{"formula": "Hf2NbGe2", "sg": "P4/mbm", "xc": "MACE-MPA-0 (machine-learned potential)", "average volume per atom [Å³/atom]": 17.9}
{"formula": "Al5 Ni1 Ti1 W1", "sg": "No. 3", "case": "uniaxial strain ε = +1.5% along [010]", "xc": "DFT-PBEsol", "average volume per atom [Å³/atom]": 14.6}
{"formula": "Bi1 Cu1 Te1", "sg": "No. 15", "xc": "DFT-r2SCAN", "average volume per atom [Å³/atom]": 26.6}
{"formula": "Ge1 S1 Se1", "sg": "No. 186", "xc": "rev-vdW-DF2", "average volume per atom [Å³/atom]": 21.4}
{"formula": "As4 Cd1 Ge2 Sr1", "sg": "No. 1", "xc": "DFT-PBEsol", "average volume per atom [Å³/atom]": 25.0}
{"formula": "C1 Se2", "sg": "No. 205", "xc": "r2SCAN+rVV10", "average volume per atom [Å³/atom]": 29.4}
{"formula": "Bi1 Cu1 Sn1", "sg": "No. 166", "case": "under 1.5 GPa", "xc": "DFT-PBEsol", "average volume per atom [Å³/atom]": 23.2}
{"formula": "Nb4 Zr1", "sg": "No. 12", "xc": "PET-OMAD-S (machine-learned potential)", "average volume per atom [Å³/atom]": 18.3}
{"formula": "Ti4CrC2N3", "sg": "I4mm", "xc": "DFT-r2SCAN", "remark": "not the ground state; doubtful", "average volume per atom [Å³/atom]": 9.6}
{"formula": "La1 Lu1 P2", "sg": "No. 166", "xc": "DFT-r2SCAN", "average volume per atom [Å³/atom]": 24.4}
{"formula": "Co1 Cu1 Ti4", "sg": "No. 123", "case": "(110) biaxial strain, ε = -0.5%", "xc": "DFT-r2SCAN", "average volume per atom [Å³/atom]": 14.8}
{"formula": "As1 Si1", "sg": "No. 160", "xc": "r2SCAN+D3(BJ)", "average volume per atom [Å³/atom]": 22.6}
{"formula": "ordered Al2Sn0.5Si0.5Te", "sg": "No. 82", "case": "(001) biaxial strain, ε = -1%", "xc": "DFT-PBEsol", "average volume per atom [Å³/atom]": 27.7}
{"formula": "In3GaTeSe3", "sg": "Pm", "case": "Pm order with 33% unlike pairs", "xc": "PET-OMAD-S+D3(BJ) (machine-learned potential)", "average volume per atom [Å³/atom]": 27.5}
{"formula": "S", "sg": "P3221", "xc": "HSE06+D3", "average volume per atom [Å³/atom]": 26.8, "experiment": "S (Fddd): volume = 25.76 Å³/atom (298 K, diffraction)"}
{"formula": "ordered Zr0.8Ti0.2Se", "sg": "No. 12", "xc": "DFT-r2SCAN", "average volume per atom [Å³/atom]": 21.5}